Computed values

Compound & Symmetry & System & Theory & Volume [Å³/atom] & observed \\
\hline
Ag1 Bi1 Sr1 & #194 & - & DFT (PBE) & 30.9 & volume 29.10 Å³/atom (diffraction) \\
TiPbB & P63/mmc & no spin & DFT (r2SCAN) & 17.3 & - \\
Cd2 Na1 & #227 & - & DFT (r2SCAN) & 24.2 & - \\
ordered Mg$_{0.625}$Hg$_{0.375}$ & #193 & - & DFT (PBE) & 22.3 & volume 21.90 Å³/atom (diffraction) \\
Li1 Na2 P1 S4 & #121 & - & hybrid DFT (HSE06) & 20.0 & - \\
Ca1 In1 Ni4 & #216 & - & DFT (PBE) & 14.7 & - \\
Cs2TiO3 & Cmcm & - & DFT (r2SCAN) & 23.4 & - \\
I2 Pd1 Rh1 Se2 & #12 & - & r2SCAN+rVV10 & 27.0 & - \\